First-principles data

Na2GeO3 (Cmc21) (+2.25% biaxial strain in the (001) plane) was studied in HSE06@PBE, where its calculated electronic band gap equals 4.73 eV.
Within WC, ordered Ge₀.₂₅Sn₀.₇₅O₂ (Cmmm) is found to have a calculated electronic band gap of 0.47 eV.
Within r²SCAN+D3(BJ), W2Mo2S7Se (Pm) (-2.4% biaxial strain in the (001) plane, other dimensions held) is found to have a calculated electronic band gap of 1.06 eV.
Within r2SCAN, Al₃As₂Sb (I-4m2) (Imm2 configuration) is found to have a calculated electronic band gap of 1.49 eV.
CsMnI₃ (cesium manganese iodide) (P6₃/mmc) was studied in r2SCAN, where its calculated electronic band gap equals 2.81 eV.
Within vdW-DF-cx, a two-dimensional structure of ordered MoS₁.₅Se₀.₅ is found to have a calculated electronic band gap of 1.73 eV.
Within GLLB-SC, ordered Ga₀.₅Al₀.₅N (Pmn2₁) ((100)-plane biaxial strain: -3%) is found to have a calculated electronic band gap of 4.96 eV.
Experiment gives unstrained BaSnO3 (cubic perovskite, Pm-3m) a band gap of 2.95 eV (single crystal, optical transmission). cubic perovskite barium tin oxide (ε_[001] = -0.5%, uniaxial) was studied in HSE06@PBE, where its calculated electronic band gap equals 2.54 eV.
As measured, WO3 (P21/c) has a band gap of 2.7 eV (n-type). Within HSE06@PBE, WO3 (P4/nmm) is found to have a calculated electronic band gap of 2.20 eV.
In experiments on HfO2 (phase not stated), the band gap is 5.6 eV. Within PBE0@PBE, anatase hafnium dioxide is found to have a calculated electronic band gap of 7.02 eV.
Within PBEsol, WTiS₂Se₂ (P3m1) is found to have a calculated electronic band gap of 0.00 eV.
Within HSE06, Na3PO4 (I-42m) is found to have a calculated electronic band gap of 5.49 eV.